orthorhombic perovskite CaHfS₃ by r2SCAN+rVV10 -> volume 21.6 Å³ per atom
monoclinic MgScAlO₄ [P2/m, #10] by PBE -> volume 11.0 Å³ per atom
tetragonal BaSbO₂Cl [P4/nmm, #129] by r2SCAN+rVV10 -> volume 19.8 Å³ per atom [experiment: BaSbO2Cl (Cmcm): volume 20.63 Å³/atom (diffraction)]
monoclinic ZnW₂S₇ [C2, #5] by r2SCAN+D4 -> volume 25.1 Å³ per atom
KFe(CN)3 [Fm-3m] by r2SCAN+rVV10 -> volume 15.1 Å³ per atom
tetragonal Th₃GeO₈ [I4̄2m, #121] by r²SCAN -> volume 14.2 Å³ per atom
orthorhombic ZrSn₂ [Fddd, #70] by r²SCAN -> volume 22.8 Å³ per atom
monoclinic PbThF₈ [Pc, #7] by r2SCAN+rVV10 -> volume 13.7 Å³ per atom
tetragonal CsCu₄TeSe₂ [P4/nmm, #129] by r²SCAN -> volume 21.4 Å³ per atom
rhombohedral CsSbO₃ [R3̄, #148] by r2SCAN+rVV10 -> volume 18.5 Å³ per atom
CsBaPd4As4 [P4/mmm] by r²SCAN -> volume 24.3 Å³ per atom
tetragonal YSb₂O₄Cl [P4/mmm, #123] by r2SCAN+rVV10 -> volume 15.4 Å³ per atom